DFT results

formula & symmetry & case & lab value & functional & remark & result \\
\hline
Ag₂SSe₄Sr₂Zr & Cm & - & - & PBEsol & - & energy of mixing from Sr2Ag2ZrS5 and Sr2Ag2ZrSe5 in the C2/m structure 3.499 meV/atom \\
BaO₈TiV₂ & C2/m & (1 1 0)-oriented surface, 14.1 Å thick film & - & PBEsol & - & surface energy 1.44 J/m2 \\
MgTi2Rh3 & P4/mmm & neutral B interstitial, 24-atom cell & - & r2SCAN & - & density of states within about 0.4 eV of the Fermi level 0.567 states/eV per atom \\
La2ScZn & P4mm & neutral H interstitial, 32-atom cell, from the pure elements & - & r2SCAN & - & formation energy -0.91 eV \\
B-Gd₂O₃ & - & Ta_Gd center (site 1 of 3), substituted fraction x = 1/12 & - & N12 & doubtful: it includes the strain energy of another functional's geometry & substitution energy 3.51 eV \\
Mn₅O₈ & R3̄m & - & Mn5O8 (C2/m): ordered moment = 2.4 μB (for Mn, 9 K, neutron powder diffraction) & r2SCAN & - & density of states within about 0.4 eV of the Fermi level 0.406 states/eV per atom; spin polarisation near the Fermi level -20.30 %; largest spin moment on one atom 4.262 μB \\
InSe₃Y & R3m & - & - & HSE06+D3(BJ) & - & theoretical smallest direct gap 1.528 eV \\
ordered In₀.₂Al₀.₈P & I4̄ & (1 0 0)-oriented surface, 4.4 Å thick film & - & PBEsol & - & surface energy 1.19 J/m2 \\